Compound, Space group, Functional, Enthalpy of formation [eV atom⁻¹], lab value
rock-salt lanthanum phosphide, Fm-3m, rev-vdW-DF2, -1.62, formation enthalpy = -72.2 kcal/mol (NaCl type)
cubic iron(II) chromite, Fd-3m, PBEsol, -1.71, "formation enthalpy = -2.139 eV/atom (chromite, 298 K)"
cubic Cu12Sb4S13, I-43m, optB88-vdW, -0.28, "formation enthalpy = -929 kJ/mol (at 298 K, by electromotive force measurements)"
wurtzite gallium(III) nitride, P6_3mc, "PET-OMATPES (a learned potential that was trained on r2SCAN), at its own relaxed structure and not DFT's", -0.63, formation enthalpy = -0.67 eV per atom (a quantity whose measured values have been debated)
AuCu3-type uranium trialuminide, -, LDA, -0.02, "formation enthalpy = -108 kJ/mol (L12, 298 K)"
antifluorite disodium oxide, -, LAK, -1.42, "formation enthalpy = -99.4 kcal/mol (anti-fluorite, 298 K)"
tetragonal pentatantalum trisilicide, -, HSE06+D3, -0.84, formation enthalpy = -334.7 kJ/mol (298 K)
fluorite-type mercury(II) fluoride, -, r2SCAN, -1.60, "formation enthalpy = -422.6 kJ/mol (fluorite (C1), 298.15 K)"
cubic calcium fluoride, Fm-3m, vdW-DF-cx, -4.04, formation enthalpy = -1228 kJ/mol (298 K)
hexagonal pentatitanium trisilicide, P6_3/mcm, r2SCAN+rVV10, -0.82, formation enthalpy = -138.6 kcal/mol (298 K)
orthorhombic CaSi2B2O8, Pnma, r2SCANh, -3.02, -
half-Heusler titanium nickel tin, -, revPBE, -0.51, -
LaOs2, P63/mmc, rVV10, -0.08, -
monoclinic PbAg7P3S12, P2_1/c, "r2SCAN+rVV10, corrected for spin-orbit coupling", -0.29, -
scheelite-type calcium tungsten oxide, -, PBE, -2.66, formation enthalpy = -1624 kJ/mol (298 K)
α-beryllium hydride, -, HSE06+D3, -0.05, BeH2 (phase not stated): formation enthalpy = -4.6 kcal/mol (298.15 K)
zircon-type neodymium vanadate, -, r2SCAN+D3, -3.26, -
orthorhombic Sn3CdCs2Se8, P2_12_12_1, "HSE06, corrected for spin-orbit coupling", -0.76, -
rock-salt calcium telluride, -, optB88-vdW, -1.77, "formation enthalpy = -63 kcal/mol, or -1.37 eV/atom"
D03 triiron aluminide, -, BEEF-vdW, -0.19, formation enthalpy = -78 kJ/mol (assessed experimental data)
EuB6, Pm-3m, AM05, -0.47, -
monoclinic Hg3Tl2S4, C2/c, optB88-vdW, -0.24, -
YAG (yttrium aluminum garnet), Ia-3d, vdW-DF3-opt2, -3.52, "formation enthalpy = -7177 kJ/mol (298 K, calorimetry)"
tetragonal terbium orthophosphate, I4_1/amd, optB88-vdW, -3.24, "formation enthalpy = -1969 kJ/mol (powder, 298.15 K, oxide-melt solution calorimetry)"
Cr5B3, I4/mcm, optB86b-vdW, -0.43, "formation enthalpy = -248.9 kJ/mol, or -0.3225 eV/atom (tetragonal, 298 K)"
EuMnO3, Pnma, PBE+U, -2.61, -
γ′-Fe4N, Pm-3m, r2SCANh, -0.04, "formation enthalpy = -11.09 kJ/mol, or -0.02299 eV/atom (298 K)"
karrooite (magnesium dititanate), Cmcm, r2SCAN+D3, -3.29, "formation enthalpy = -2509 kJ/mol (298 K, NIST-JANAF thermochemical tables)"
orthorhombic CuSe3Br, Pmna, OFR2, -0.16, -
orthorhombic calcium silicon nitride, -, PBE0, -1.30, -
perovskite barium zirconium sulfide, -, r2SCAN+rVV10, -2.16, -
rock-salt lanthanum nitride, -, SCAN, -1.54, "formation enthalpy = -303 kJ/mol, or -1.57 eV/atom (298 K)"